[DFT-PBE] rock-salt silver chloride, (001) surface plane, 11.2 Å thin film: ionization energy = 5.62 eV; vs expt.: AgCl (Fm-3m): ionisation energy = 6 eV (photoemission threshold)
[DFT-r2SCAN] zinc-blende AlP [F-43m], (110) surface, 7.7 Å film: ionization energy = 6.03 eV
[DFT-PBEsol] aluminum vanadium carbide (AlVC2) [P63mc], (10-10) surface plane, 14.3 Å thin film: ionization energy = 5.18 eV
[PBE+D2] scandium(III) telluride [R-3m], freestanding sheet, 2-layer stack: ionization energy = 5.12 eV
[DFT-PBE] potassium bismuthate [R-3c], (11-20) surface plane, 6.0 Å thin film: ionization energy = 5.68 eV
[DFT-r2SCAN] scandium indium nitride (Sc2InN3) [P-3m1], (10-10) surface plane, 11.3 Å thin film: ionization energy = 3.77 eV
[DFT-PBEsol] lead germanide (PbGe3) [P3m1], (11-20) surface plane, 4.2 Å thin film: ionization energy = 4.69 eV
[HSE06@PBE] rutile HfO2 [P42/mnm], (001) surface, 4.8 Å film: ionization energy = 5.96 eV
[DFT (LDA)] yttrium scandium indium nitride (Y2ScInN4) [I-4m2], (100) surface plane, 7.2 Å thin film: ionization energy = 4.04 eV
[PBE+D3(BJ)] TiSSe [P-3m1], sheet, 1 layer: ionization energy = 6.15 eV
[DFT-r2SCAN] vacancy-ordered double perovskite rubidium hexachloropalladate [Fm-3m], (111) surface plane, 17.1 Å thin film: ionization energy = 7.01 eV
[HSE06@PBE] cesium hexachlorogermanate [Fm-3m], (111) surface plane, 11.4 Å thin film: ionization energy = 7.51 eV
[DFT-PBEsol] InBP2 [P3m1], (11-20) surface plane, 7.2 Å thin film: ionization energy = 4.85 eV
[DFT-PBEsol] half-Heusler PtTiGe, (110) surface plane, 12.5 Å thin film: ionization energy = 4.36 eV
[DFT (LDA)] BiSb3Se2Te4 [Pm], sheet, 2 layers (remark: doubtful): ionization energy = 4.83 eV
[PBE+D3] matlockite-type bismuth oxyiodide, freestanding sheet, 1L: ionization energy = 6.25 eV
[PBE+D3(BJ)] Bi2Te2Se [R-3m], freestanding sheet, 2-layer stack: ionization energy = 5.05 eV
[DFT-PBE] tin disulfide [Fd-3m], (001) surface plane, 7.9 Å thin film: ionization energy = 6.00 eV; vs expt.: SnS2 (2H polytype, hexagonal layered, P-3m1): ionisation energy = 6.44 eV (single crystal, (001) face, 300 K, XPS valence band and secondary electron cut-off)
[DFT-PBE] aluminum nitride, freestanding sheet: ionization energy = 5.32 eV
[HSE06@PBE] SiGe [Pmma], (100) surface plane, 15.8 Å slab, dangling bonds saturated with H: ionization energy = 4.79 eV
[PBE0@PBE] β-silicon nitride [P63/m], (0001) surface plane, 4.4 Å thin film: ionization energy = 7.14 eV
[DFT (LDA)] CdPbSeTe [R3m], (11-20) surface plane, 4.4 Å thin film: ionization energy = 5.36 eV
[PBE+D3(BJ)] tetradymite-type Sb2SeTe2, freestanding sheet, 2-layer stack: ionization energy = 4.72 eV
[PBE+D3(BJ)] ScAgBr4 [P2/m], sheet, 2 layers: ionization energy = 5.98 eV
[DFT-PBE] Pb5S4Se [C2/m], (100) surface plane, 18.5 Å thin film: ionization energy = 4.57 eV
[DFT-PBEsol] Mg2AsCl [R3m], (11-20) surface, 10.9 Å film: ionization energy = 4.54 eV
[PBEsol+D3(BJ)] BiSb3Se3Te3, neutral Se-on-Te antisite (site 3 of 3) in a sheet, 20-atom cell (remark: doubtful): ionization energy = 5.12 eV
[DFT-PBE] cesium thallium iodide (CsTlI2) [P-3m1], (10-10) surface plane, 13.5 Å thin film: ionization energy = 5.53 eV
[WC] SiSn [P-6m2], (0001) surface plane, 20.9 Å slab, dangling bonds saturated with H: ionization energy = 4.28 eV
[DFT-PBEsol] copper indium oxide [P3m1], (11-20) surface plane, 3.4 Å thin film: ionization energy = 5.12 eV
[DFT-HSE06] aluminum antimonide, (110) surface slab, with a thickness of about 13 Å: ionization energy = 5.26 eV
[DFT-r2SCAN] CdI2-type hafnium disulfide, freestanding sheet, 1L: ionization energy = 6.66 eV